DFT results

Q: What does PET-OMat-S (machine-learned potential) give for Cu2AuSn2 [P3m1, #156]?
A: The elastic constant C44 is 10.74 GPa and the Poisson's ratio (Hill average) is 0.454.

Task: estimate the GGA-PBEsol result for Ag2In4Ni2BiSb3 [C2].
Answer: calculated band gap 0.0 eV

Measurements on NbN (P-6m2) find a volume of 10.44 Å³/atom (diffraction).
Task: estimate the GGA-PBEsol result for WC-type NbN [P-6m2].
Answer: volume 11 Å³/atom

Task: estimate the PET-OMat-S (machine-learned potential) result for Mg2HgZn2Se5 [R3m, #160].
Answer: volume 26 Å³/atom